According to G0W0 with spin-orbit coupling, ordered Mg0.25Zn0.75O in Cm has a computed energy gap of 3.6 eV. As measured, Mg0.25Zn0.75O (alloy, wurtzite, P63mc) has a band gap of 3.8 eV (film, 300 K, optical absorption). According to HSE, Cu2BeSnSe4 in I-4 has a computed energy gap of 1.2 eV. At the r²SCAN+rVV10 level, Ba5In4Bi5 in P4nc shows an average volume per atom of 36 Å3/atom. According to r²SCAN+rVV10, Pd3Sn2Sb in Pnma has an average volume per atom of 20 Å3/atom. According to r²SCAN+rVV10, Mg2CdTeSe2 in P3m1 has a ρ_calc of 4.28 g cm⁻³, an energy relative to the most stable decomposition products of 65 meV per atom and an atomization energy per atom of 3.23 eV/atom. According to r²SCAN, BaMg3Ga in P21/m has a ρ_calc of 3.35 g cm⁻³, an energy relative to the most stable decomposition products of 40 meV per atom, an atomization energy per atom of 2.20 eV/atom and an electronic DOS g(E_F) of 0.54 per eV per atom. According to RPBE, the (021) Dy3Co3Zn surface in Cmcm has an E_ads(N) from RPBE of -1.30 eV. According to r²SCAN+rVV10, wurtzite-stannite Cu2CdGeSe4 has a formation energy of -0.4 eV/atom. According to r²SCAN, the (102) ScRh2Sn2 surface in P4/nmm (remark: perhaps lowered by a distortion) has an E_surf of 0.7 J m-2. According to r²SCAN, the (01-12) surface of MnCo2Ga4 in R-3m has a vacuum work function of 4.3 eV. According to r²SCAN, ErPtIn in P-62m has a formation energy of -1.1 eV/atom. At the BEEF-vdW, on RPBE's structures level, the (010) LaNi surface in Cmcm shows an O adsorption energy (BEEF-vdW) of -2.13 eV. According to HSE, Be2Sn2AsP3 in C2 has a computed smallest direct gap of 1.62 eV. According to r²SCANh, AgCu15Si8Se16S8 in P1 has an average volume per atom of 20 Å3/atom. According to HSE, ordered Hg0.75Zn0.25S in P-43m has a computed smallest direct gap of 1.04 eV. According to the study of a defect (r²SCAN+rVV10, against HSE06's band edges), Ni_{i} in PtS2 in P-3m1 has a ΔE_f of the defect at midgap under optimal growth conditions for its formation of 1.62 eV and a ΔE_f of the interstitial (E_F at mid-gap, μ of the pure element) of 0.83 eV.